Simulation summary

Sr5CaO6 (No. 12), point defect S_O (site 2 of 2), sublattice concentration 1/24 by GGA-PBEsol => calculated widest gap near the Fermi level 3.090 eV, calculated gap between filled and empty levels 3.090 eV
Sn3Bi12S19Cl2 (No. 8), near configuration by HSE06 hybrid DFT => calculated widest gap near the Fermi level 0.768 eV, calculated gap between filled and empty levels 0.000 eV
ScCuOS (No. 166) by rVV10 => calculated widest gap near the Fermi level 1.087 eV, calculated gap between filled and empty levels 1.087 eV
PtSSe (No. 12) by revPBE0 => calculated widest gap near the Fermi level 1.180 eV, calculated gap between filled and empty levels 1.180 eV
KLiS (No. 194), point defect Br_S, sublattice concentration 1/8 by DD-PBE0 => calculated widest gap near the Fermi level 3.377 eV, calculated gap between filled and empty levels 0.000 eV
Ba2Hf3O8 (No. 12), point defect S_O (site 1 of 3), sublattice concentration 1/16 by HSE06 hybrid DFT => calculated widest gap near the Fermi level 5.201 eV, calculated gap between filled and empty levels 5.201 eV
ThOPo (No. 129), point defect Bi_Po, sublattice concentration 1/8 by HSE06 hybrid DFT => calculated widest gap near the Fermi level 0.209 eV, calculated gap between filled and empty levels 0.000 eV
alpha-AgGaO2 (No. 166), point defect Bi_Ag, sublattice concentration 1/13 by HISS (remark: doubtful) => calculated widest gap near the Fermi level 1.215 eV; vs experiment: undoped AgGaO2 (R-3m): optical gap = 2.4 eV (powder, optical onset)